DFT results

## yttrium orthoscandate (YScO₃) in P2₁/m
r2SCAN results
remark: without LO-TO splitting
highest zone-center phonon frequency: 630 cm-1

## Lu₂S₂Te in P3̄m1
PET-OMat-S (machine-learned potential) results
remark: without LO-TO splitting
highest zone-center phonon frequency: 281 cm-1

## In₃Ga₂P₂Bi₃ in C2
PBEsol results
remark: without LO-TO splitting
highest zone-center phonon frequency: 323 cm-1

## V₆Mo₃MnCr₂ in Cmmm
PBEsol results
remark: without LO-TO splitting
highest zone-center phonon frequency: 338 cm-1

## wurtzite-derived Mg₂PN₃
PBEsol results
remark: without LO-TO splitting
highest zone-center phonon frequency: 985 cm-1

## Au₂PdSn in R3m
PBEsol results
remark: without LO-TO splitting
highest zone-center phonon frequency: 179 cm-1

## AgCuAl₂Te₄ in I4̄, +1% biaxial strain in the (100) plane
PBEsol results
remark: without LO-TO splitting
highest zone-center phonon frequency: 314 cm-1

## LiBSnO₄ in I4̄
MACE-MPA-0+D3(BJ) (machine-learned potential) results
remark: without LO-TO splitting
highest zone-center phonon frequency: 825 cm-1

## NiGaP in F4̄3m, on the lattice of NiAlP
LDA results
remark: without LO-TO splitting
highest zone-center phonon frequency: 262 cm-1

## Mg₂Zn₃S₄Te in R3m
HSE06 results
remark: without LO-TO splitting
highest zone-center phonon frequency: 399 cm-1

## MgBeGeSiAs₄ in I4̄
HSE03 results
remark: without LO-TO splitting
highest zone-center phonon frequency: 481 cm-1

## ThSeF₂ in Pmmn
PBEsol results
remark: without LO-TO splitting
highest zone-center phonon frequency: 396 cm-1

## Mn₃Ga₂Al in Cmmm, +1.5% shear strain between [010] and [001]
PET-OMat-S (machine-learned potential) results
remark: without LO-TO splitting
highest zone-center phonon frequency: 318 cm-1

## dinickel germanide (Ni₂Ge) in P6₃/mmc
optPBE-vdW results
remark: without LO-TO splitting
highest zone-center phonon frequency: 277 cm-1

## ScSb₂Se₂S₂Br in C2/m, +2% uniaxial strain along [010]
HSE06+D3(BJ) results
remark: without LO-TO splitting
highest zone-center phonon frequency: 302 cm-1

## Cd₂PtAg in Pmmm
PBEsol results
remark: without LO-TO splitting
highest zone-center phonon frequency: 163 cm-1

## NaCl-type scandium monoselenide, +1% biaxial strain in the (001) plane
LDA results
remark: without LO-TO splitting
highest zone-center phonon frequency: 261 cm-1

## CrAlS3 in Cmc21
r2SCAN+rVV10 results
remark: without LO-TO splitting
highest zone-center phonon frequency: 508 cm-1

## MgAgSn in F-43m
PBEsol results
remark: without LO-TO splitting
highest zone-center phonon frequency: 197 cm-1

## Ge₆SiC in P3m1
GFN1-xTB (tight binding) results
remark: without LO-TO splitting
highest zone-center phonon frequency: 536 cm-1

## CaMgAl₂ in Fm3̄m
PBEsol results
remark: without LO-TO splitting
highest zone-center phonon frequency: 268 cm-1

## ScB₃As₄ in P4̄m2
PBEsol results
remark: without LO-TO splitting
highest zone-center phonon frequency: 707 cm-1

## HgZnSe₂ in Cm, at 4 GPa
PET-MAD-S 1.6 (machine-learned potential) results
remark: without LO-TO splitting
highest zone-center phonon frequency: 240 cm-1

## NbRh₅ in Cmmm, -2.4% biaxial strain in the (001) plane
PET-OMAD-S (machine-learned potential) results
remark: without LO-TO splitting
highest zone-center phonon frequency: 262 cm-1

## EuP2O4I in P4/mmm
MACE-MPA-0 (machine-learned potential) results
remark: without LO-TO splitting
highest zone-center phonon frequency: 494 cm-1

## Mg₃Zn₂O₅ in I4/mmm, +3.6% shear strain between [001] and [100]
PBEsol results
remark: without LO-TO splitting
highest zone-center phonon frequency: 608 cm-1

## Ga₄P₃As in R3̄m
PBEsol results
remark: without LO-TO splitting
highest zone-center phonon frequency: 247 cm-1

## SrCd2O3 in Immm, on the lattice of SrZn2O3
r2SCAN results
remark: without LO-TO splitting
highest zone-center phonon frequency: 793 cm-1

## zinc-blende InSb in F-43m
r2SCAN results
remark: without LO-TO splitting
highest zone-center phonon frequency: 174 cm-1
experimental value: highest zone-centre phonon 180 cm⁻¹ (zinc blende, Raman spectroscopy)

## CsHF in C2/m, +0.75% uniaxial strain along [100]
PBEsol results
remark: without LO-TO splitting
highest zone-center phonon frequency: 4004 cm-1

## Sr₂MgSb₂ in Cmc2₁, -1.6% uniaxial strain along [001]
PET-MAD-S 1.6 (machine-learned potential) results
remark: without LO-TO splitting
highest zone-center phonon frequency: 253 cm-1

## magnesium orthogermanate (Mg₂GeO₄) in Fd3̄m, -2% biaxial strain in the (001) plane
PBEsol results
remark: without LO-TO splitting
highest zone-center phonon frequency: 768 cm-1
experimental value: unstrained Mg2GeO4 (Fd-3m): highest zone-centre phonon 777 cm⁻¹ (powder, Raman)